simple cubic Si, external pressure of 10 GPa | SCC-DFTB (tight binding) | DOS near EF (about ±0.4 eV) 0.467 states/eV per atom
Sn3N4 [I-43d] | PET-OMAD-S (machine-learned potential) | Vickers hardness (empirical model) 6.347 GPa; vs experimental value: Sn3N4 (Fd-3m): nanoindentation hardness 13 GPa (polycrystal, load 0.003 N, nanoindentation)
Fe3PtNi4 [P4/mmm], uniaxial strain ∥ [001]: +1%, transverse dimensions constant | EAM (force field) | E_strain 0.727 meV/atom | tension-positive uniaxial stress 2.048 GPa
RuGe [Pm-3m], constrained to the RuSi lattice | PBEsol | mean nearest-neighbor separation 2.519 Å | average Ge-site bond length (8 nearest neighbors) 2.519 Å
TiCrN2 [P-3m1] | r2SCAN (remark: doubtful: it includes the strain energy of another functional's geometry) | ΔHf -1.3 eV/atom
Pt5NiGe3Si [Amm2], +2.25% shear strain between [010] and [100] | PBEsol | mean nearest-neighbor separation 2.454 Å | min. Pt–1NN distance 2.409 Å | maximum distance from Pt to its first-shell neighbors 2.979 Å
ordered Al0.5Ga0.5As [Cm] | PBEsol | energy relative to the Pm ordering -0.129 meV/atom
TaCo4Ni3Si4 [Pm] | PET-OMat-S (machine-learned potential) (remark: without LO-TO splitting) | maximum zone-center phonon frequency (no LO-TO splitting) 434 cm^-1
AlSb | PET-OMAD-S (machine-learned potential) | polycrystalline shear modulus in the Voigt-Reuss-Hill approximation 29.40 GPa | VRH-averaged elastic modulus E 73.12 GPa | energy relative to the I-4m2 phase -163.1 meV/atom; vs experimental value: shear modulus 31.9 GPa, Young's modulus 83 GPa (polycrystal, 298 K)
Ca2SbVO6 [P2_1/c] | LAK (remark: doubtful: it includes the strain energy of another functional's geometry) | ΔHf -2.7 eV/atom
ZnCdGa4O8 [F-43m], external pressure of 10 GPa | PBEsol | mean atomic volume 10 Å3/atom
Mg5ZnSe6 [R3] | SevenNet-l3i5 (machine-learned potential) | ΔHf -1.2 eV/atom
GeBi4Te7 [P-3m1], +1% biaxial strain parallel to (0001), zero out-of-plane strain | HSE06@PBE | calculated band gap 0.6 eV; vs experimental value: unstrained GeBi4Te7 (P-3m1): band gap 0.21 eV (electrical resistivity)
W3Ag [P2/m], at 7.5 GPa | PBE | length of lattice vector a 2.677 Å | b 4.520 Å | unit cell dimension c 5.364 Å | density 17.14 g/cm3 | mean nearest-neighbor separation 2.677 Å | min. W–1NN distance 2.677 Å
Al6TeSe3S2, two-dimensional (2D) nanosheet | PET-OMat-S+D3(BJ) (machine-learned potential) | mean in-plane stiffness (2D Young's modulus) 70.46 N/m
PbMgSeTe [P3m1] | LDA | electron effective mass m* 0.36 mₑ